Computed values

Al1 Ga1 K2 S4 [C2, #5] was studied in TPSSh (remark: doubtful: it includes the strain energy of another functional's geometry), where its ΔE_mix vs. C2/c KAlS2 and C2/c KGaS2 equals 1.410 meV atom⁻¹.

Sr2In3Sn [Cm] was studied in HSE06, where its volume equals 30.4 Å³ per atom.

Within r2SCAN, HgMg3S3Se [R3m] is found to have a lowest zone-centre optic mode frequency (negative when imaginary) of 27.30 cm⁻¹.

Pt1 Rh1 Ti1 [Imm2, #44] was studied in PBEsol, where its volume equals 14.6 Å³ per atom.

Al3 In4 P7 [R3m, #160] was studied in HSE06, where its volume equals 23.4 Å³ per atom.

Within PET-OMat-S (machine-learned potential), Cr3 Ir2 Pt1 Zr6 [Cmmm, #65] is found to have a polycrystalline shear modulus in the Voigt-Reuss-Hill approximation of 51.57 GPa, an E_VRH of 137.8 GPa, a maximum zone-centre phonon frequency ω_max of the modelled cell of 222.1 cm⁻¹, a ΔE_mix vs. P4/mmm Zr2CrPt and P4/mmm Zr2CrIr of 2.384 meV atom⁻¹, a Poisson's ratio (Voigt–Reuss–Hill average) of 0.336 and a speed of sound (longitudinal, polycrystalline) of 4.552 km/s.

Al1 Cu1 Ni2 [I4/mmm, #139] (biaxially strained by +1% in the (001) plane) was studied in rev-vdW-DF2, where its DOS within ~0.2 eV of E_F equals 0.318 states/eV per atom, its mean carrier speed at the Fermi energy equals 6.951 10⁵ m/s, its E_strained − E_unstrained equals 0.925 meV atom⁻¹ and its half-trace of the in-plane stress tensor (compression negative) equals 1.346 GPa.

As2 Ge1 K1 Rb1 [Ima2, #46] was studied in r2SCAN, where its volume equals 32.4 Å³ per atom.

zinc silicate phase II was studied in SevenNet-0 (machine-learned potential), where its formation energy per atom equals -2.06 eV atom⁻¹. In experiments on Zn2SiO4 (R-3), the formation enthalpy is -2.4233 eV/atom (298 K).

Ga1 Mo1 [Cmcm, #63] was studied in MACE-MPA-0 (machine-learned potential), where its lowest zone-centre optic mode frequency (negative when imaginary) equals -64.09 cm⁻¹.

Within GFN1-xTB (tight binding), alpha-gallium nitride is found to have a volume of 13.0 Å³ per atom. When GaN (P63mc) is measured, the volume is 11.52 Å³/atom (diffraction).

Within r2SCAN, manganese aluminum boride MAB phase ([100] axis strained uniaxially by +2%) (remark: without LO-TO splitting) is found to have a highest optical phonon frequency at Γ of 896 cm⁻¹.

Within PET-MAD-S 1.6 (machine-learned potential), Ba1 Li2 Na2 P2 [R-3m, #166] is found to have a B_0 of 35 GPa.

Within PBEsol, WRu2Li [Fm-3m] (on the lattice of WRu2Zn) is found to have an electron-phonon resistivity at 300 K of 24.3 uOhm cm.

ordered Hf0.75Ti0.25O2 [C2/m, #12] was studied in HSE06 (remark: without LO-TO splitting), where its highest optical phonon frequency at Γ equals 811 cm⁻¹.

As1 Au1 Cs2 [Cmcm, #63] (biaxially strained by -1.5% in the (001) plane) was studied in PBEsol (remark: without LO-TO splitting), where its highest optical phonon frequency at Γ equals 207 cm⁻¹.

aluminum nitride [P4_2/mnm, #136] (biaxially strained by -2% in the (110) plane) was studied in LDA, where its E_strained − E_unstrained equals 12.36 meV atom⁻¹ and its half-trace of the in-plane stress tensor (compression negative) equals -9.594 GPa.

YGa6AlN8 [P-42m] was studied in WC, where its formation energy per atom equals -0.94 eV atom⁻¹.

F6 V1 Zn1 [P312, #149] (at the lattice parameters of ZnNbF6) was studied in HSE06, where its net spin moment equals 0.12 μB per atom.

Within DD-r2SCANH, Ba1 O2 Sn1 [Pmmn, #59] is found to have a calculated direct band gap of 2.884 eV.

Cd3 Mg1 S1 Te3 [P3m1, #156] was studied in LDA, where its formation energy per atom equals -0.57 eV atom⁻¹.

Au2 Cu1 Pt3 [P-3m1, #164] was studied in LDA, where its volume equals 14.7 Å³ per atom.

Fr1 O4 Rb2 Ta1 [I-42m, #121] was studied in PBEsol, where its lowest zone-centre optic mode frequency (negative when imaginary) equals -34.26 cm⁻¹, its relative permittivity ε_r (electronic contribution, averaged over directions) equals 2.918, its orientationally averaged refractive index in the long-wavelength limit equals 1.708 and its optical birefringence (extraordinary minus ordinary) equals -0.005.

Within RPA@r2SCAN, Ga1 Hf1 Mg1 Rh1 [F-43m, #216] is found to have a formation energy per atom of -0.51 eV atom⁻¹.